We ran r2SCAN+rVV10 on rescaled rev-vdW-DF2 geometries on Ni_Mo in Mo3Si(110) (Si-terminated, site depth 1.5 Å) (remark: the same calculation in rev-vdW-DF2 missed its lab check on pure metals) and found that its substitution energy (Ni taken from ferromagnetic solid Ni, Mo returned to solid Mo) is 1.16 eV and its segregation energy (from the like site 4.1 Å deep, negative if this site is favored) is -0.13 eV.
When the reaction Ti(CH3CH(CH3)O)* → Ti(CH3C(CH3)O)* + H* on Si-terminated C54-TiSi2(111) is calculated with harmonic transition-state theory on rev-vdW-DF2 (remark: this method missed its lab check on barriers; the barrier may be too low, as DFT didn't follow the whole path; the saddle is mainly another motion than the bond's breaking), the log10 of the forward rate constant in s⁻¹ (200 °C) is 2.8, the log10 of the forward rate constant in s⁻¹ (300 °C) is 4.6, the log10 of the forward rate constant in s⁻¹ (400 °C) is 5.8 and the log10 of the backward rate constant in s⁻¹ (300 °C, per site at unit coverages) is 9.0.
We ran ωB97M-V/SMD//B3LYP-D4 with no outer waters on the aqueous conversion of [Si(C2HO4)(OH)3(H2O)] (trigonal bipyramidal, singlet, ligand bound by 1 carboxyl O, protonated at carboxyl O) to [Si(C2HO4)(OH)3] (tetrahedral, singlet, ligand bound by 1 carboxyl O, protonated at carboxyl O) (balanced by liquid water; ligand, in any protonation state: oxalate) (remark: not checked against measurements) and found that its standard Gibbs energy change at 25 °C is -20.8 kJ/mol.
We ran PBEsol ΔSCF on r2SCAN+rVV10 geometries on an S atom (bonded to 2 H, and to Si of the surface) of intact adsorbed H2S on pristine β-Si3N4(0001) (areal coverage of 0.67 per square nanometer) (remark: its lab check passed, but had no case like this; the surface is metastable, as it has a lower form; at best metastable, as a reacted form is lower) and found that its core-level S 2p3/2 binding energy (from the vacuum level of the adsorbate-free surface, calibrated to one measured line) is 170.80 eV.
When Mo(C6H6)2(g) + 2 SiCl4(g) + 4 H2(g) → MoSi2(s) + 2 C6H6(g) + 8 HCl(g) is calculated with RPBE//rev-vdW-DF2 (remark: this method missed its lab check, putting depositions too far uphill), the electronic reaction energy is 2.25 eV, the reaction free energy with each gas at 1 bar (200 °C) is -0.06 eV, the reaction free energy with each gas at 1 bar (300 °C) is -0.55 eV and the reaction free energy with each gas at 1 bar (400 °C) is -1.03 eV.
We ran HSE06 on Mn on Ga's site in InGaZnO4 (P2/m) (Ga and Zn ordered in rows, charge +2, spin 1, about Cs symmetry, nucleus: Ga with 5 O at 1.85 to 2.09 Å, 3.35 Å from the atom with the most spin, mean of 2 alike) (remark: the isotropic part lacks core polarization) and found that its isotropic ⁶⁹Ga hyperfine coupling a is 13.2 MHz and its axial ⁶⁹Ga hyperfine coupling b (A∥ = a + 2b) is 0.54 MHz.
When random substitution of aluminum by hafnium in tetragonal Al3Hf (I4/mmm, No. 139) (D0_22 phase, defects on 8% of Al sites, or 6.2 per 100 total sites) is calculated with r2SCAN on PBEsol geometries, the rough share of the projected density of states at the Fermi level (on Hf) is 85 % and the rough share of the projected density of states at the Fermi level (on Al) is 15 %.
When a Cl atom (bonded to Si, and to Ru of the surface) of intact adsorbed SiH3Cl on bare RuAl(110) surface (areal coverage of 1.00 per square nanometer) is calculated with r2SCAN on r2SCAN+rVV10 geometries (remark: at best metastable, as a reacted form is lower), the Bader charge of Cl (ground state) is -0.75 e, the Bader charge of Cl (with the core hole, counting its charge) is -0.14 e and the adsorbate's gain of Bader electrons with the core hole (which overstates the charge transfer) is 0.42.
When Nb adatom on freestanding h-BN monolayer with one B vacancy and 3 O substituents on its rim is calculated with HSE06+rVV10 on r2SCAN+rVV10 geometries (remark: not checked against measurements; assumes that the spin changes freely), the barrier to pass through the sheet from its deepest site is 1.73 eV.
We ran r2SCAN ΔSCF on r2SCAN+rVV10 geometries on a surface Si atom (bonded to 3 Si, and to Cl of the adsorbate; 0.4 Å below the adsorbate-free surface's top heavy atom; one of 3 alike) beside reacted GaCl3 (split into Ga (on Si) and 3 × Cl (on Si)) on clean Si(100)-p(2×2) with buckled dimers (areal coverage of 0.85 per square nanometer) (remark: its lab check passed, but had no case like this; other products may be lower) and found that its core-level Si 2p3/2 binding energy (from the vacuum level of the adsorbate-free surface, calibrated to one measured line) is 105.13 eV, its core-level Si 2p3/2 binding-energy shift (relative to the substrate's own line) is 0.88 eV, its initial-state part of the Si 2p3/2 shift (relative to the substrate's own line) is 0.71 eV and its final-state (screening) part of the Si 2p3/2 shift (relative to the substrate's own line) is 0.17 eV.
When Al(CH3)2ClI* + TiI3* -> Ti(CH3)I3* + Al(CH3)ClI* on Al-terminated Al3Ti (110) is calculated with r2SCAN+rVV10//rev-vdW-DF2 (remark: the same calculation in rev-vdW-DF2 missed its lab check; may include the slab's own magnetism; only an estimate, as no saddle converged), the activation barrier from the separately adsorbed reactants is 0.93 eV.
We ran transition-state theory on rev-vdW-DF2//r2SCAN+rVV10 on the ligand transfer O* + CF4 → O-CF3* + F*, which hands F to a top Al atom (originally bonded to 3 O) on clean (0001) facet of α-Al2O3 (periodic surface cell, 1.37 nm² in area) (remark: not checked against measurements) and found that its log10 of the rate of crossing the barrier in s⁻¹ (from the gas at 1 Torr, per free site, 150 °C) is -14.2, its log10 of the rate of crossing the barrier in s⁻¹ (from the gas at 1 Torr, per free site, 250 °C) is -11.0, its log10 of the rate of crossing the barrier in s⁻¹ (from the gas at 1 Torr, per free site, 350 °C) is -8.9, its log10 of the rate constant of crossing the barrier in s⁻¹ (from the adsorbed state, 150 °C) is -6.7, its log10 of the rate constant of crossing the barrier in s⁻¹ (from the adsorbed state, 250 °C) is -3.1 and its log10 of the rate constant of crossing the barrier in s⁻¹ (from the adsorbed state, 350 °C) is -0.6.
We ran detailed balance with unit sticking on r2SCAN+rVV10//rev-vdW-DF2 on CH2CCHCCH on Mo(111) (remark: the same calculation in rev-vdW-DF2 missed its lab check on binding energies) and found that its log10 of the desorption rate constant in s⁻¹ (200 °C) is -41.8, its log10 of the desorption rate constant in s⁻¹ (300 °C) is -31.0 and its log10 of the desorption rate constant in s⁻¹ (400 °C) is -23.4.
We ran HSE06 on interstitial Cu in zinc-blende SiGe (F-43m) (an ordered alloy, in its lowest form at each charge) (remark: not checked against measurements) and found that its relaxation volume (charge +1, Fermi level at the valence band top) is 7.8 Å³, its relaxation volume (charge +1, Fermi level at the conduction band bottom) is 5.0 Å³, its slope of the formation energy with tensile biaxial strain in the (001) plane (charge +1, Fermi level at the valence band top) is -54 meV/% and its slope of the formation energy with tensile strain under uniaxial stress along [110] (charge +1, Fermi level at the valence band top) is -26 meV/%.
We ran HSE06 on r2SCAN+rVV10 geometries on hexagonal AlN (layered, sheets fixed flat) with an average In cation-site occupancy of 25% and the dopants in successively filled adjacent layers perpendicular to c (fully relaxed Al36In12N48 supercell) (remark: this method missed its lab check) and found that its calculated band gap (counting any defect levels) is 3.5 eV.
We ran transition-state theory on HSE06-D3(BJ)//r2SCAN+rVV10 on the reaction [C2H5O]* + MoOCl4 → Cl* + [C2H5O]MoOCl3 at a full inhibitor layer of ethanol (bound by EtOH + OH* → C2H5O* + H2O; 3.4 per nm²) on amorphous SiO2 with 4.1 OH/nm² (1.45 nm² surface unit cell, gas-phase pressure of 10 Pa) (remark: not checked against measurements; an unconfirmed saddle; one patch of a glass that a learned potential made; the slab has a lower form; with estimated vibrations) and found that its Arrhenius activation energy of the reaction from the adsorbed state (400 °C) is 1.14 eV, its log10 of the rate constant of the reaction from the adsorbed state in s⁻¹ (400 °C) is 3.1, its log10 of the reverse rate constant in s⁻¹ (400 °C) is 5.1 and its log10 of the reaction probability per collision (400 °C) is -8.6.
When H_O in tetragonal ZrO2 (using elemental reference phases for the atomic chemical potentials) is calculated with r2SCAN with HSE06 band edges (remark: not checked against measurements), the formation energy with Fermi level in mid gap is 2.72 eV and the most stable charge with Fermi level in mid gap is 3 e.
We ran rev-vdW-DF2 on rhombohedral Pd7P3 (R-3, No. 148) and found that its volume is 15 Å³/atom. In the lab, Pd7P3 (R3) shows a volume of 14.60 Å³/atom (diffraction).
When an O vacancy binding two H atoms in amorphous In-Ga-Zn-O (In:Ga:Zn = 3:1:2) is calculated with HSE06 (remark: a learned potential made the glass; not checked against measurements; the RPA puts such levels lower in energy), the standard deviation over sites of the transition level (+2/0) is 0.20 eV and the standard deviation over sites of the transition level (+2/0, after any downhill hop at each charge) is 0.21 eV.
When the gas-phase formation of WH(O)F3 and AlH2F from WOF4 and AlH3 via ligand exchange is calculated with CCSD(T)//ωB97X-D3(BJ) (remark: not checked against measurements; its basis overbinds saddles with such heavy atoms, so the barrier is probably too low), the transition-state enthalpy at 298 K (relative to the separated reactants, singlet path, step 2 of 2) is -104.4 kJ/mol.
We ran HSE06-D3(BJ)//r2SCAN+rVV10 on the reaction Hf* + 4 F* + 2 HCl(g) → Hf vacancy + HfF2Cl2(g) + 2 HF(g) at a top Hf atom (originally bonded to 6 F) on amorphous HfOF2 model (periodic surface cell, 1.39 nm² in area) (remark: r2SCAN+rVV10 missed its lab check on which materials etch; one site of one small amorphous model) and found that its overall reaction energy per atom removed is 2.79 eV.
When perovskite SrTiO3:Zr (1 Zr_Ti per 4 f.u.) (stress-free, space group P1, pseudocubic axes a ≤ b ≤ c) is calculated with PBEsol on r2SCAN+rVV10 geometries (remark: not checked against measurements; its symmetry isn't settled), the mean Born effective charge of Sr along a is 2.49 e, the mean Born effective charge of Sr along b is 2.50 e, the mean Born effective charge of Sr along c is 2.62 e, the mean Born effective charge of Zr along a is 6.48 e, the mean Born effective charge of Zr along b is 6.49 e and the mean Born effective charge of Zr along c is 6.54 e.
We ran PBE0-D3(BJ)//ωB97X-D3(BJ) on the gas-phase ion-pair formation e⁻ + SiF4(NMe3) → SiF3(NMe3)⁺ + F⁻ + e⁻ (remark: not checked against measurements) and found that its thermochemical threshold energy at 0 K is 8.25 eV.
We ran r2SCAN-D4//ωB97X-D3(BJ) on the gas-phase reaction between TiBr4 and SiCl2 yielding the insertion product Ti(SiBrCl2)Br3 (remark: the same calculation in ωB97M-V missed its lab check on transition metals' reaction enthalpies) and found that its reaction enthalpy at 298 K is -74.0 kJ/mol.